At the HSE06 hybrid DFT level, Cs2AsCl5 (I4mm) (on the lattice of Fr2AsCl5) shows a calculated minimum vertical band gap of 4.357 eV. According to HSE06 hybrid DFT, BeGaAlSe4 (I-4) has a length of lattice vector a of 5.432 Å, a length of lattice vector c of 10.68 Å, a calculated density of 4.443 g/cm^3, a mean nearest-neighbour distance of 2.294 Å, a shortest bond length from Al to its first coordination sphere of 2.404 Å and a longest Al–X distance (X = first-shell neighbor) of 2.404 Å. According to HSE06 hybrid DFT, ordered In2Sb0.5As0.5Bi (I-4) has a formation enthalpy of -0.17 eV atom⁻¹. According to PET-OMat-S (machine-learned potential), Na2ZnO2 (I4/mmm) has an elastic stiffness coefficient c11 of 61.11 GPa, an elastic stiffness coefficient c12 of 24.52 GPa, an elastic stiffness coefficient c13 of 22.29 GPa, an elastic stiffness coefficient c33 of 145.3 GPa and an elastic stiffness coefficient c44 of -29.88 GPa. At the r2SCAN meta-GGA level, ordered TaGe0.5Si1.5 (P4/nmm) shows a formation enthalpy of -0.30 eV atom⁻¹. According to r²SCAN+D3(BJ), V2MoTe6 (C2/m) (-1.5% uniaxial strain along [010]) has a lowest optical-branch frequency at the BZ center (negative for an imaginary mode) of 56.69 1/cm. At the HSE06 hybrid DFT level, Ba3SnS4 (Pmm2) shows a K_0 of 41 GPa. According to DFT-LDA, Mg4PdTl (I422) has a K_0 of 61 GPa. According to r2SCAN meta-GGA, TlAsF4 (C2) has an ε(0) of 12.2. According to r2SCAN meta-GGA, VMo2SiC4 (P3m1) has a N(E) within ~0.2 eV of E_F of 0.359 states/eV per atom. According to N12, Pb2CaMoO6 (C2/m) has an atomic volume of 13.9 A^3/atom. According to SCAN0, KLaSSe (R3m) has a calculated E_g of 4.12 eV. According to SevenNet-l3i5 (machine-learned potential), ordered MnAlSi0.5Ge0.5 (Imma) has a K_0 of 143 GPa. At the SCAN0 level, MgBeGe2As4 (I-4) (on the lattice of MgBeGe2P4) shows a calculated minimum vertical band gap of 2.316 eV. In the lab, BaFeO3 (cubic perovskite, Pm-3m) at ambient pressure shows a saturation moment per atom of 0.7 μB (powder, in a saturating field, magnetisation). At the PBEsol+U level, cubic BaFeO3 (Pm-3m) (at 6 GPa) shows a magnetic moment of 0.82 μB per atom. At the r2SCAN meta-GGA level, Rb4AlGa3Si2Ge2 (Imm2) (+0.8% uniaxial strain along [001]) (remark: without LO-TO splitting) shows a highest Γ-point phonon frequency of 432 1/cm. At the HSE06 hybrid DFT level, PtCd2 (Fm-3m) shows a N(E) within ~0.2 eV of E_F of 0.262 states/eV per atom and a ⟨v_F⟩ of 12.69 10⁵ m/s. According to r2SCAN meta-GGA, Mg2HgSeTe2 (Cm) has a lowest optical-branch frequency at the BZ center (negative for an imaginary mode) of 33.02 1/cm. According to r²SCAN+D3(BJ), Zr2TiNb6 (Fmmm) (at 3 GPa) has an atomic volume of 18.3 A^3/atom. At the DFT (PBEsol) level, Li2RaSiS4 (I-42m) shows a lowest optical-branch frequency at the BZ center (negative for an imaginary mode) of 79.70 1/cm, a ⟨ε_∞⟩ of 4.720, an orientationally averaged refractive index in the long-wavelength limit of 2.172 and a signed birefringence (n_ε − n_ω) of 0.021. According to rVV10, ordered Al2Se1.5S1.5 (Cm) (+1% uniaxial strain along [001]) has a calculated E_g of 1.51 eV. In the lab, CdTe (F-43m) shows a band gap of 1.5 eV (bulk). According to DFT (PBEsol), zinc-blende CdTe (F-43m) has a calculated minimum vertical band gap of 0.643 eV. As measured, NaNO3 (R-3c) has a formation enthalpy of -467.85 kJ/mol, or -0.96979 eV/atom (298 K). According to r2SCAN meta-GGA, NaNO3 (R32) has a formation enthalpy of -1.00 eV atom⁻¹. At the MN15 level, ordered Sc0.5In0.25Al0.25N (Pm) (+1% biaxial strain in the (010) plane) shows a calculated E_g of 4.46 eV.